orthorhombic HfSiO₄ in Cmmm
functional: r2SCAN
computed minimum vertical band gap: 2.459 eV

lonsdaleite Si
functional: r2SCAN
remark: without LO-TO splitting
highest optical phonon frequency at Γ: 515 1/cm
experiment: highest zone-centre phonon 516 cm⁻¹ (4-layer polytype, powder, Raman at room temperature)

hexagonal SbVTe₄ in P6₃/mmc
functional: PBE+D3(BJ)
mean atomic volume: 26.8 Å³ per atom

WCrSi4 in Cmmm, +1.6% biaxial strain in the (001) plane, other dimensions held
functional: PET-OMAD-S (machine-learned potential)
E(ε) − E(0): 10.75 meV atom⁻¹
mean in-plane normal stress in the tension-positive convention: 8.149 GPa

cubic YHfFe₄ in F4̄3m, NSP calculation
functional: r2SCAN
remark: doubtful: it includes the strain energy of another functional's geometry
relative energy vs. the run started from ferromagnetic order: 628.9 meV per Fe atom

hexagonal PbGeSe₂ in P6̄m2
functional: rVV10
mean atomic volume: 34.5 Å³ per atom

tetragonal RuNiAl₂ in P4/mmm, +1.6% biaxial strain in (001), no Poisson relaxation
functional: PBE
remark: without LO-TO splitting
highest optical phonon frequency at Γ: 367 1/cm

Be4I5Br3 in P1
functional: r2SCAN+D3(BJ)
cell length a: 6.921 Å
unit-cell edge length b: 6.944 Å
lattice parameter c: 8.333 Å
crystal density: 3.933 g cm⁻³
average nearest-neighbour interatomic distance: 2.287 Å
shortest Br–neighbor distance in the first coordination shell: 2.192 Å

trigonal GeSi₇C₈ in P3m1, +2% strain along the [0001] axis, no transverse cell relaxation
functional: r2SCAN
remark: doubtful: the result may have an error that comes from the set-up or the analysis
conduction-band effective mass: 0.36 mₑ

cubic Hf₅SiN₈ in F4̄3m
functional: PBE
remark: doubtful
static εr: 79.5

trigonal BaSi₂ in P3̄m1
functional: revPBE
D(E) averaged from about 0.2 eV below to about 0.2 eV above EF: 0.323 states/eV per atom
mean Fermi speed: 5.423 10⁵ m/s

PbTiCSn in P3m1
functional: rev-vdW-DF2
formation energy: 0.36 eV atom⁻¹

tetragonal Fe₃Co₂ in I4/mmm, +0.75% (001) biaxial strain
functional: PBEsol
cell length a: 2.820 Å
lattice parameter c: 13.92 Å
crystal density: 8.562 g cm⁻³
average nearest-neighbour interatomic distance: 2.429 Å
shortest Co–neighbor distance in the first coordination shell: 2.428 Å
longest center-to-vertex distance in the Co coordination polyhedron: 2.431 Å

rhombohedral HfSnO₄ in R3̄m, under 8 GPa pressure
functional: PBEsol
mean atomic volume: 10.4 Å³ per atom

Ruddlesden-Popper Sr₂HfO₄, uniaxial [100] strain of +2%
functional: LDA
computed minimum vertical band gap: 3.562 eV

α-cristobalite AlPO₄
functional: PBE
crystal density: 2.136 g cm⁻³
average nearest-neighbour interatomic distance: 1.573 Å
cell length a: 7.257 Å
unit-cell edge length b: 7.271 Å
lattice parameter c: 7.186 Å
closest interatomic contact involving aluminum: 1.749 Å
experiment: density 2.28 g/cm³ (orthorhombic (pseudotetragonal), calculated from X-ray cell), a = 7.084, b = 7.082, c = 6.999 Å (powder, on the paper's own axes)